Br (bromine) (Cmce) (P = 2 GPa) was studied in DFT (LDA) (remark: doubtful), where its mh* (harmonic average over directions) equals 1.397 mₑ.

SnS2O8 (C2/m) was studied in DD-PBE0, where its energy at which optical absorption first reaches 10 per micrometre equals 7.657 eV, its R(589 nm) equals 5.274 %, its RI at 589 nm equals 1.596, its k (589 nm) equals 0.000, its RI at 193 nm equals 1.740 and its k (193 nm) equals 0.000.

Experimentally, unstrained Li3Sb (P63/mmc) has a volume of 19.88 Å³/atom (diffraction). Within optB88-vdW, hexagonal lithium antimonide (P63/mmc) (biaxial ε∥ = +2.4%, (0001) plane) is found to have a V/N of 21 Å^3/atom.

Within DFT (PBEsol), CsZnIrCl6 (P312) (remark: without LO-TO splitting) is found to have a maximum zone-center phonon frequency (no LO-TO splitting) of 335 cm^-1.

Within DFT (PBEsol), MnGe4S5 (I4) (ferromagnetic order) is found to have a unit-cell edge length a of 8.366 Å, a lattice parameter c of 5.310 Å, a crystallographic density Dx of 4.519 g/cm³ and an average distance from each atom to its closest neighbor of 2.548 Å.

Within DFT (LDA), BaAgNaSe2 (Cmme) (remark: doubtful) is found to have a mh* (harmonic average over directions) of 0.616 mₑ.

Within MS-B86bl, Y3AuZn2Al3 (P-62m) is found to have an E_f of -0.6 eV/atom.

Within MS2, SrScS2 (Imma) (C2/m ordering) is found to have a D(E) averaged from about 0.4 eV below to about 0.4 eV above EF of 0.416 states/eV per atom.